Calculated properties

At the PBE level, PdAu2 in Cmcm shows a volume of 17.0 Å³ per atom.
According to PBE, monoclinic Ge3Sn3N8 in Pm (+1% uniaxial strain parallel to [001]) has a volume of 14.9 Å³ per atom.
At the PBE level, orthorhombic SiGe in Amm2 (+1.2% biaxial strain parallel to (100)) shows a volume of 22.5 Å³ per atom.
At the PBEsol level, MnAl2O4 spinel in Fd-3m shows a volume of 9.8 Å³ per atom.
According to PBEsol, monoclinic YLuSi2O7 in C2 has a volume of 12.6 Å³ per atom.
According to PBEsol, tetragonal Mg2CdZnO4 in P4/mmm has a volume of 10.6 Å³ per atom.
In the lab, unstrained LaB2C2 (P4/mbm) shows a volume of 11.55 Å³/atom (diffraction). At the PET-OMat-S (machine-learned potential) level, LaB2C2 in P4/mbm (+1% biaxial strain in the (001) plane) shows a volume of 11.8 Å³ per atom.
When unstrained TiFe2Sn (Fm-3m) is measured, the volume is 14.01 Å³/atom (diffraction). According to PBE, Heusler TiFe2Sn in Fm-3m (-0.5% biaxial strain parallel to (001)) has a volume of 13.7 Å³ per atom.
According to revPBE+D3(BJ), tetragonal CaTl2Si2 in P4mm (-0.5% biaxial strain parallel to (110)) has a volume of 28.4 Å³ per atom.
In experiments on unstrained Cu4O3 (I41/amd), the volume is 12.09 Å³/atom (diffraction). According to LDA, paramelaconite (Cu4O3) (+1.2% biaxial strain parallel to (001)) has a volume of 11.5 Å³ per atom.
According to PBEsol, RuNi3Ge4 in Pm (+2.4% uniaxial strain along [001]) has a volume of 13.6 Å³ per atom.
According to PET-OMat-S (machine-learned potential), monoclinic IrPd3Si4 in Pm (at p = 8 GPa) has a volume of 14.3 Å³ per atom.
At the optB88-vdW level, SnGe4SSe4 in C2/m shows a volume of 24.1 Å³ per atom.
According to r2SCAN, tetragonal Pb2InTaO6 in I4/m has a volume of 13.7 Å³ per atom.
In the lab, unstrained GaAs (F-43m) shows a volume of 22.59 Å³/atom (diffraction). At the GFN1-xTB (tight binding) level, wurtzite GaAs (-0.75% biaxial strain parallel to (0001)) shows a volume of 23.8 Å³ per atom.
In the lab, unstrained AgAlSe2 (I-42d) shows a volume of 23.83 Å³/atom (diffraction). At the PBE level, chalcopyrite AgAlSe2 (-3% biaxial strain parallel to (100)) shows a volume of 24.7 Å³ per atom.
According to r2SCAN, monoclinic WCS in C2/m (at p = 2.5 GPa) has a volume of 11.8 Å³ per atom.
At the r2SCAN level, γ-TiAl shows a volume of 16.0 Å³ per atom.
According to PBE, monoclinic PtPdF8 in C2 (+1% uniaxial strain parallel to [100]) has a volume of 13.6 Å³ per atom.
According to PET-OMAD-S (machine-learned potential), WSiC2 in Cm (-0.5% uniaxial strain along [100]) has a volume of 11.5 Å³ per atom.
At the SevenNet-l3i5 (machine-learned potential) level, orthorhombic Nb2ZrO6 in Immm (-0.75% biaxial strain parallel to (001)) shows a volume of 10.9 Å³ per atom.
According to PBEsol, orthorhombic FeNiB2 in Pmn2_1 has a volume of 7.7 Å³ per atom.
Experimentally, unstrained K2SeBr6 (Fm-3m) has a volume of 30.91 Å³/atom (diffraction). At the SevenNet-l3i5 (machine-learned potential) level, cubic K2SeBr6 in Fm-3m (+1.5% biaxial strain parallel to (001)) shows a volume of 34.3 Å³ per atom.
As measured, unstrained Sr5Al9 (R-3m) has a volume of 25.47 Å³/atom (diffraction). At the PET-OMAD-S (machine-learned potential) level, rhombohedral Sr5Al9 in R-3m (+1% biaxial strain parallel to (0001)) shows a volume of 24.9 Å³ per atom.